DFT results

Q: What does r2SCAN+rVV10 give for MgDyCsTe$_3$ in Cmcm (remark: 4f levels left out)?
A: The calculated energy gap is 1.99 eV.

Q: What does r2SCAN+D4 give for Bi$_3$AsTe$_6$ in R3m?
A: The crystal density is 7.26 g cm⁻³ and the energy relative to the most stable decomposition products is 23 meV atom⁻¹.

Measurements on CaCu3Ru4O12 (Im-3) find a volume of 10.25 Å³/atom (diffraction).
Task: estimate the r²SCAN result for quadruple perovskite calcium copper ruthenate.
Answer: mean atomic volume 10.2 A^3/atom

Q: What does r2SCAN+U ΔSCF, scaled to measurement give for Ca$_3$PI$_3$ in I4$_1$32?
A: The predicted lowest Ce³⁺ 4f → 5d excitation energy is 2.58 eV.

Q: What does r²SCAN give for ZrGa in Pnma?
A: The bulk modulus is 124 GPa.

Q: What does PBEsol+U+V give for VTi$_2$O$_5$ in C2/c (element: V)?
A: The mean Hubbard parameter U from linear-response calculations is 6.88 eV, the average metal–ligand intersite Hubbard V from linear response is 1.23 eV and the fraction of d character at the top of the valence band in PBEsol+U+V is 74 %.

Q: What does r²SCAN give for Sc$_4$GeTe$_3$ in Cmmm?
A: The ΔH$_f$ is -1.27 eV/atom.

In experiments on La2O3 (P-3m1), the refractive index is 2.
Q: What does HSE06, of the electrons alone, at long wavelengths give for hexagonal lanthanum oxide?
A: The birefringence magnitude is 0.028 and the refractive index (RI) is 2.040.